DFT results

HSE06 run on Sr4Ti3O10 [I4/mmm], Br substituting for O (site 1 of 4), 10% Br (remark: doubtful) finished: calculated largest energy gap near the Fermi level = 2.111 eV; vs experiment: Sr4Ti3O10 (I4/mmm): band gap 3.39 eV (film, 49.3 nm, in the basal plane, ellipsometry and reflectivity)
BEEF-vdW run on K2W2O7 [P21/c], (010) surface, 13.7 Å film (remark: doubtful: it includes the strain energy of another functional's geometry) finished: surface energy = 0.29 J/m^2
HSE06 run on LiScC2O6 [R-3], neutral Vac_C defect, supercell of 30 atoms finished: calculated largest energy gap near the Fermi level = 2.752 eV, calculated energy gap between occupied and unoccupied states = 2.675 eV, total spin moment per cell = 2 μ_B, highest spin magnetic moment among all atomic sites = 0.660 μ_B
r²SCAN+rVV10 run on MnAuAg [I4mm], (110) surface, 7.1 Å film finished: net magnetic moment μ = 1.53 μ_B/atom
PBEsol run on Sc5TiAs6 [C2/m] finished: formation energy = -1.33 eV/atom
HSE06 run on TaRuCoGa [F-43m], (1 1 0) slab, thickness t = 8.5 Å finished: net magnetic moment μ = 0.27 μ_B/atom
HISS run on CaRuSn, (100) slab, thickness ≈ 9 Å, indices referred to the ordered cell, Cd substituted for the outermost Ca (remark: doubtful: a label or description may not fit the structure that was computed) finished: density of electronic states g(E) within roughly 0.2 eV on either side of the Fermi level = 0.525 states/eV per atom
PBEsol run on V2Mn3CoSi2 [R3m], (11-20) slab, thickness t = 7.9 Å (remark: doubtful) finished: net magnetic moment μ = 0.27 μ_B/atom
PET-OMat-S (machine-learned potential) run on MnHfAs2 [P-3m1] finished: bulk modulus = 73 GPa
MACE-MPA-0 (machine-learned potential) run on Mn2ReCdGe2 [Cccm] finished: bulk modulus = 97 GPa
PBEsol run on Mn2Al3Si2 [Cm] finished: atomic volume = 13.1 Å³/atom
PBEsol run on ZrTiSn [P31m] finished: density of electronic states g(E) within roughly 0.4 eV on either side of the Fermi level = 0.777 states/eV per atom
MACE-MPA-0 (machine-learned potential) run on Sc5TiIn6 [Immm], (0 0 1) slab, thickness t = 19.9 Å finished: surface energy = 0.96 J/m^2
r2SCAN run on CuInGeO4 [Cc], Ga substituting for Ge, 1 in 4 finished: total spin moment per cell = 1 μ_B, highest spin magnetic moment among all atomic sites = 0.308 μ_B
GLLB-SC run on monoclinic GaTe [C2/m] finished: calculated energy band gap = 1.61 eV; vs experiment: band gap 1.65 eV (room-temperature photoluminescence peak)
PBEsol+U run on VAlF5 [Immm], (0 0 1) slab, thickness t = 3.8 Å finished: EA = 6.11 eV
PET-OMat-S (machine-learned potential) run on pyrochlore Sc2Si2O7 [Fd-3m], Cd substituting for Sc, 1 in 8 finished: energy of substitution = 7.01 eV
LC-ωPBE+SOC run on In4NP3 [Pmm2] finished: calculated largest energy gap near the Fermi level = 4.749 eV, calculated energy gap between occupied and unoccupied states = 4.749 eV
HSEsol run on Ru3PtNi2 [Pmma], (100) surface, 3.7 Å film finished: calculated energy band gap = 0.00 eV
WC run on Na4CdAs2 [R-3m], neutral Na vacancy (10-fold site), 28-atom cell finished: calculated largest energy gap near the Fermi level = 0.493 eV, calculated energy gap between occupied and unoccupied states = 0.000 eV
r²SCAN+rVV10 run on Ca2PbSnO6 [P2_1/c], (0 1 0) slab, thickness t = 5.8 Å finished: surface energy = 1.36 J/m^2
vdW-DF3-opt2 run on Au3Sn2Ge2 [C2/m] finished: density of electronic states g(E) within roughly 0.2 eV on either side of the Fermi level = 0.328 states/eV per atom
LDA run on FeNiZn2 [P4/mmm], (1 1 0) slab, thickness t = 3.7 Å (remark: doubtful) finished: spin polarization around the Fermi energy = -29.27 %
r2SCAN run on In2AlSb3 [Cmc2_1] (remark: doubtful: it includes the strain energy of another functional's geometry) finished: formation energy = 0.01 eV/atom
rev-vdW-DF2 run on Ta2V3Sn [P6_3/mmc], Ga_Sn defect, Ga doping level: 25% finished: density of electronic states g(E) within roughly 0.4 eV on either side of the Fermi level = 1.119 states/eV per atom
SevenNet-0+D3(BJ) (machine-learned potential) run on TeAsI [C2/m], neutral Li interstitial, 36-atom cell, from the pure elements finished: ΔE_f = -1.62 eV
evGW@r²SCAN run on Sn2As2STe4 [C2/m] (remark: doubtful) finished: calculated energy band gap = 0.27 eV
HSE06 run on CdZn5O6 [Pm], Y substituting for Zn (site 4 of 5), 1 in 10 finished: energy of substitution = -3.25 eV
r2SCAN run on Li3BiO4 [P2/c], neutral Vac_Li defect (site 2 of 3), supercell of 32 atoms finished: total spin moment per cell = 1 μ_B, highest spin magnetic moment among all atomic sites = 0.189 μ_B
HSE06 run on BaCuAs [P6_3/mmc], neutral F_i defect, supercell of 24 atoms finished: density of electronic states g(E) within roughly 0.4 eV on either side of the Fermi level = 0.156 states/eV per atom
HSE03 run on Y2Co5Ni5 [Pmmm], Pd_Co defect (next to 3 Co and 5 Ni), substituted fraction x = 1/10 (remark: doubtful: the cells may be in different spin or electronic states, so their differences needn't come from the stated change) finished: density of electronic states g(E) within roughly 0.4 eV on either side of the Fermi level = 0.381 states/eV per atom, spin polarization around the Fermi energy = -28.45 %, total spin moment per cell = 20.93 μ_B, highest spin magnetic moment among all atomic sites = 2.164 μ_B
BEEF-vdW run on Hf5Ru6Sn [Immm], neutral Vac_Hf defect (site 3 of 3), 24-atom supercell, referenced to the pure elements (remark: doubtful: it includes the strain energy of another functional's geometry) finished: ΔE_f = 4.65 eV